First-principles data

thortveitite-type In2Ge2O7 (C2/m), +2.4% biaxial strain in the (010) plane / PET-MAD-S 1.6 (machine-learned potential) / E_strain: 9.662 meV/atom / average in-plane stress (tensile positive): 5.030 GPa
C54 TiSi2, under uniaxial strain of -0.75% in the [100] direction / MACE-MPA-0 (machine-learned potential) / E_strain: 0.540 meV/atom / tension-positive uniaxial stress: -1.708 GPa
Ag3BSe3 (R-3c) / GGA-PBE / mean atomic volume: 24 Å3/atom
paraelectric SbSI (Pnma), +1.2% uniaxial strain along [010] / r2SCAN+D3(BJ) / mean atomic volume: 30 Å3/atom; vs observed: unstrained SbSI (Pnma): volume = 29.73 Å³/atom (diffraction)
La3SiI5 (P-1) / GGA-PBEsol (remark: doubtful) / electron effective mass: 0.93 m₀
HfVSe4 (P4/mmm) / r2SCAN+rVV10 / calculated Eg: 0.0 eV
Mg2Mn5GeC2 (P4/mbm) / GGA-PBE / maximum local spin moment: 1.740 μ_B
TaTiCN (R3m) / GGA-PBEsol / ΔHf: -1.2 eV per atom
VReS2Se2, isolated sheet / DFT-LDA (remark: doubtful) / E_vac − E_VBM: 5.7 eV
TiOs (Pm-3m), at the lattice parameters of HfOs / GGA-PBEsol (remark: without LO-TO splitting) / highest Γ-point phonon frequency: 144 cm^-1
GeBiGa3Te7 (P3m1), -0.75% biaxial strain in the (0001) plane / rVV10 / mean atomic volume: 30 Å3/atom
Sr2SbNbO6 (I4/m) / revTPSS / calculated Eg: 0.9 eV
BaSe2 (I4/mmm) / optB88-vdW / calculated Eg: 0.9 eV
LiScS2 (R-3m), biaxially strained by -2% in the (0001) plane / PET-OMAD-S+D3(BJ) (machine-learned potential) (remark: without LO-TO splitting) / highest Γ-point phonon frequency: 394 cm^-1
Co2FeMg (P4/mmm) / EAM (force field) (remark: doubtful: it relaxed to a cell whose proportions differ from the given one's by over 8%) / C44: 67.05 GPa / Poisson's ratio from the Hill-averaged bulk and shear moduli: 0.355 / vL (polycrystal): 5.226 km/s / transverse acoustic velocity vT in polycrystalline form: 2.480 km/s / Debye temperature derived from elastic moduli: 345.0 K
SnCdSSe, isolated sheet, biaxial strain ε∥ = -1.6% / GGA-PBEsol / E_strain: 2.615 meV/atom / mean normal membrane stress (tension positive): -0.476 N/m